DFT results

When ilmenite magnesium metatitanate is calculated with DFT-r2SCAN, the volume is 10.2 Å³ per atom. Experimentally, it has a volume of 10.25 Å³/atom (diffraction).
When delafossite copper tantalum nitride in R-3m, rhombohedral (-2.4% (0001) biaxial strain) is calculated with DFT-PBEsol, the volume is 11.8 Å³ per atom. Experimentally, unstrained CuTaN2 (R-3m) has a volume of 12.38 Å³/atom (293 K, diffraction).
When O5TaV in Pm, monoclinic is calculated with DFT-PBE, the volume is 12.9 Å³ per atom. Experiment gives O5TaV (Pnma) a volume of 16.19 Å³/atom (diffraction).
We ran PET-OMat-S (machine-learned potential) on WNb2 in Fmmm and found that its volume is 17.5 Å³ per atom.